Simulation summary

| formula | space group | case | theory | remark | largest local spin magnetic moment μ_spin [Bohr magnetons] | experiment |
|---|---|---|---|---|---|---|
| Fe₂SrOS₂ | Pmmn | - | HSE06 | not the ground state | 3.427 | ordered moment = 3.3 μB (for Fe, 10 K, neutron powder diffraction) |
| RuVBaO₆(112̄0) surface | P312 | 7.7 Å film | HSE06 | not the ground state | 1.267 | - |
| double perovskite NiMnSc₂O₆(0 1 0) surface | - | 8.0 Å film | r²SCAN | not the ground state | 2.671 | - |
| LiIrF6 | R-3 | (10-10) surface, 4.5 Å film | r²SCAN | - | 1.034 | - |
| FeYF₆(0 0 1) surface | Fm3̄m | 8.2 Å film | TASK | - | 4.360 | - |
| Ga₂In₂P₃As | Pm | Ga_P[0] defect (site 3 of 6), 32-atom cell | vdW-DF-C09 | - | 0.002 | - |
| powellite (calcium molybdate) | - | Zr_Ca defect, 1 in 4 | r²SCAN | doubtful: the result may have an error that comes from the set-up or the analysis | 0.464 | - |
| Ag₂RhF₈(1 0 0) surface | C2/m | 14.5 Å film | HSE06 | - | 0.958 | - |
| CrLi₂O₂F | P3̄m1 | - | rev-vdW-DF2 | not the ground state | 2.832 | - |
| NiYF₅(1 0 0) surface | C2/c | 8.1 Å film | LDA+U | not the ground state | 1.778 | - |
| SnCo₄Sc₅(1 1 0) surface | P4/mmm | 8.7 Å film | PBEsol | doubtful | 0.141 | - |
| orthorhombic CuGeO3 | Pmma | sheet, 2 layers | SCAN+rVV10 | not the ground state | 0.699 | - |